Simulation summary

Calculations on Fe2Co3Pt in Cmmm (-3% biaxial strain in the (001) plane, other dimensions held) with PBE yield a density of states within about 0.2 eV of the Fermi energy of 0.866 states/eV per atom, a spin polarisation in the vicinity of the Fermi level of -63.43 %, a largest local magnetic moment (spin contribution) of 2.721 μ_B and a mean in-plane stress σ∥ (positive = tensile) of -14.68 GPa.
With r²SCAN+D4, we obtain for rhombohedral Mg2Cu3Au in R-3m, #166 a density of states within about 0.2 eV of the Fermi energy of 0.405 states/eV per atom.
With PBE+D3(BJ), we obtain for tetragonal VWN2Se2 in P4/mmm, #123 ((001)-plane biaxial strain: +1.5%) (remark: doubtful: the average over energy may be far from the value at the Fermi level itself, and can even change the other way) a density of states within about 0.2 eV of the Fermi energy of 0.605 states/eV per atom and a spin polarisation in the vicinity of the Fermi level of 18.49 %.
Calculations on 211 MAX phase vanadium aluminium carbide (+2.4% strain applied along the [11-20] axis) with r2SCAN yield a density of states within about 0.2 eV of the Fermi energy of 0.556 states/eV per atom, an E_strain of 6.092 meV atom⁻¹ and a stress along the uniaxial loading direction (positive for tension) of 6.792 GPa.
With PW91, we obtain for hexagonal Ta2RuN3 in P-6, #174 a density of states within about 0.2 eV of the Fermi energy of 0.693 states/eV per atom.
With PBEsol, we obtain for CsCl-type CoGa ((110)-plane biaxial strain: +3%) a density of states within about 0.2 eV of the Fermi energy of 0.611 states/eV per atom, a Fermi-surface average of vF of 2.767 10⁵ m/s, an E_strain of 20.61 meV atom⁻¹ and a mean in-plane stress σ∥ (positive = tensile) of 8.836 GPa.
With PBE, we obtain for tetragonal Sc2Al2Sn in P4/mbm, #127 a density of states within about 0.2 eV of the Fermi energy of 0.461 states/eV per atom.
With PBE, we obtain for cubic FeLi3 in Pm-3m, #221 a density of states within about 0.2 eV of the Fermi energy of 1.320 states/eV per atom, a Fermi-surface average of vF of 1.901 10⁵ m/s, a spin polarisation in the vicinity of the Fermi level of -70.11 % and a largest local magnetic moment (spin contribution) of 2.903 μ_B.
Calculations on rhombohedral Bi2RuFeO6 in R3, #146 ((0001)-plane biaxial strain: -1.2%) with PBE (remark: not the ground state) yield a density of states within about 0.2 eV of the Fermi energy of 0.679 states/eV per atom, a largest local magnetic moment (spin contribution) of 3.444 μ_B and a mean in-plane stress σ∥ (positive = tensile) of -2.614 GPa.
Calculations on rhombohedral Co3PtNi3 in R3m, #160 (+2% strain applied along the [0001] axis) with PBEsol yield a density of states within about 0.2 eV of the Fermi energy of 1.275 states/eV per atom, a spin polarisation in the vicinity of the Fermi level of -73.16 %, a largest local magnetic moment (spin contribution) of 1.708 μ_B, an E_strain of 4.806 meV atom⁻¹ and a stress along the uniaxial loading direction (positive for tension) of 6.934 GPa.
Calculations on tetragonal Fe2SSe in P4/nmm, #129 ((001)-plane biaxial strain: -3%) with rev-vdW-DF2 (remark: doubtful) yield a density of states within about 0.2 eV of the Fermi energy of 0.704 states/eV per atom, an E_strain of 19.68 meV atom⁻¹ and a mean in-plane stress σ∥ (positive = tensile) of -6.152 GPa.
Calculations on rhombohedral Ag2I3 in R-3c, #167 (at 4 GPa) with PBE yield a density of states within about 0.2 eV of the Fermi energy of 0.952 states/eV per atom.
With PBEsol, we obtain for hexagonal PdNi2 in P63/mmc, #194 (at 7.5 GPa) a density of states within about 0.2 eV of the Fermi energy of 1.939 states/eV per atom, a spin polarisation in the vicinity of the Fermi level of -68.71 % and a largest local magnetic moment (spin contribution) of 0.629 μ_B.
Calculations on 1T-tantalum disulphide (at 2 GPa) with r²SCAN+rVV10 yield a density of states within about 0.2 eV of the Fermi energy of 0.476 states/eV per atom and a Fermi-surface average of vF of 5.560 10⁵ m/s.
With LAK, we obtain for trigonal RhPt2Ni in P3m1, #156 (at the lattice parameters of CoPt2Ni) a density of states within about 0.2 eV of the Fermi energy of 0.768 states/eV per atom, a Fermi-surface average of vF of 4.517 10⁵ m/s, a spin polarisation in the vicinity of the Fermi level of -43.85 % and a largest local magnetic moment (spin contribution) of 1.185 μ_B.
As measured, FeRh (Pm-3m) has a Young's modulus of 170 GPa (measured Young's modulus). Calculations on B2 iron rhodium with r2SCAN yield a density of states within about 0.2 eV of the Fermi energy of 0.781 states/eV per atom, a Fermi-surface average of vF of 3.226 10⁵ m/s, a spin polarisation in the vicinity of the Fermi level of -80.99 %, a GH of 83.71 GPa, an isotropic Young's modulus in the Voigt–Reuss–Hill (VRH) scheme of 222.5 GPa and a C11 of 302.1 GPa.